Computed values

rigid-ion Morse (force field) gives Sn2GeSiO8 (space group P2/m) (+1.5% biaxial strain in the (001) plane) a volume of 10.5 Å³ per atom.

DFT (PBE) gives SrPbF₄ (space group R3̄m) (+1% biaxial strain in the (0001) plane) an electron effective mass of 0.62 electron masses.

hybrid DFT (HSE06) gives cadmium chloride (space group P6₃mc) a calculated band gap of 4.94 eV. Experimentally, CdCl2 (phase not stated) has a band gap of 6.7 eV (35 K, approximate, onset of interband transition above exciton peak, reflectance).

DFT (r2SCAN) predicts that Sr₃HfTiO₇ (space group I4mm) (-2% biaxial strain in the (110) plane) has a hole mass (harmonic mean over directions) of 1.444 m_e, an energy relative to the unstrained cell of 11.11 meV/atom and a mean in-plane stress, positive in tension of -6.419 GPa.

DFT (PBE) gives LiZnC₁₂ (space group P6/mmm) (-1.6% biaxial strain in the (11-20) plane) a strain normal to the (11-20) plane of 0.259 %.

DFT (r2SCAN) predicts that PtNiAl3 (space group P3m1) (at 8 GPa) has a density of states within about 0.2 eV of the Fermi level of 0.185 states/eV per atom.

DFT (PBEsol) gives TiMoSi₂ (space group Pmm2) a formation energy of -0.47 eV per atom.

DFT (PBE) predicts that In₂PAs (space group R3m) has a density of 4.977 g/cm³, a mean distance to the nearest neighbour of 2.607 Å, a lattice constant a of 4.292 Å, a lattice constant c of 21.05 Å and a mean distance from the In site to its 4 nearest neighbours of 2.630 Å.

MACE-MPA-0 (machine-learned potential) gives δ-HAlO₂ (space group Pmn2₁) a volume of 7.3 Å³ per atom. As measured, HAlO2 (Pmn21) has a volume of 7.05 Å³/atom (diffraction).

DFT (r2SCAN) predicts that a 2D sheet of HfTiS₂Se₂ has a lattice constant a of 3.610 Å, a lattice constant b of 6.238 Å, a mean distance to the nearest neighbour of 2.502 Å, a height between the outermost atoms of 2.981 Å, a shortest distance from S to its first shell of neighbours of 2.448 Å and a longest distance from S to its first shell of neighbours of 2.512 Å.

MACE-MPA-0 (machine-learned potential) gives Cu4In3GaO8 (space group P2/m) a formation energy of -1.30 eV per atom.

DFT (PBEsol) predicts that BiGaS₂Te (space group Imm2) has a calculated smallest direct gap of 1.095 eV.